Computed values

trigonal CaCd<sub>2</sub>P<sub>2</sub> (P-3m1)
functional: DFT-r2SCAN
bulk modulus B<sub>0</sub>: 62 GPa

double perovskite calcium orthotellurate (100) surface
functional: r²SCAN+rVV10
remark: perhaps lowered by a distortion
surface formation energy: 1.5 J m⁻²

orthorhombic Fe<sub>4</sub>O<sub>5</sub> (Cmcm)
functional: DFT-r2SCAN
E<sub>f</sub>: -1.5 eV atom⁻¹

Ta2TeSe2 (P21/m)
functional: DFT-r2SCAN
net magnetization: 0.0 μ_B/atom

CaZn2P2 (P-3m1)
functional: derived from r²SCAN and from AFQMC on cohesion (with the RPA's size correction)
cohesive energy density (CED) by auxiliary-field QMC: 0.1605 eV/Å³

PrNiO3 (R-3c), (01-12) surface
functional: DFT-r2SCAN
surface formation energy: 1.8 J m⁻²

tetragonal Ti<sub>5</sub>Bi<sub>4</sub> (I4/m)
functional: r²SCAN+rVV10
atomic volume: 23 Å^3/atom

cementite (iron carbide) (Pnma), (101) slab
functional: DFT-r2SCAN
surface formation energy: 2.3 J m⁻²

ScFe3B2 (P6/mmm), (21-30) surface
functional: DFT-r2SCAN
work function: 3.6 eV

A-site-ordered perovskite CaCu<sub>3</sub>Mn<sub>4</sub>O<sub>12</sub>
functional: DFT-r2SCAN
atomic volume: 9 Å^3/atom
measured: volume = 9.49 Å³/atom (diffraction)

tetragonal Al<sub>2</sub>GeTe (I-42d)
functional: DFT-HSE06
calculated bandgap energy: 1.6 eV

monoclinic Y<sub>2</sub>W<sub>2</sub>O<sub>7</sub> (C2/m)
functional: r²SCAN+U+rVV10
calculated minimum direct band gap: 1.48 eV